{"compound": "LaTaN2O", "space_group": "Pmc21", "method": "AM05", "calculated direct band gap [eV]": 1.477, "experimental value": "LaTaN2O (alloy, Imma): band gap = 2.0 eV (optical measurement)"}
{"compound": "Cd₅SSe₃Te", "space_group": "R3m, No. 160", "system": "+2.4% uniaxial strain along [11-20], other dimensions held", "method": "PBE0+SOC", "calculated direct band gap [eV]": 1.108, "ΔE vs. the undeformed cell [meV per atom]": 3.922, "longitudinal stress in uniaxial tension (+) or compression (−) [GPa]": 1.758}
{"compound": "SnPt₂S₄Se₂", "space_group": "P3m1, No. 156", "system": "-3% uniaxial strain along [1-100]", "method": "r2SCAN+rVV10", "calculated direct band gap [eV]": 1.089}
{"compound": "Sn₃ZnO₄", "space_group": "Amm2, No. 38", "system": "-3% biaxial strain in the (001) plane, other dimensions held", "method": "DFT (LDA)", "calculated direct band gap [eV]": 1.921}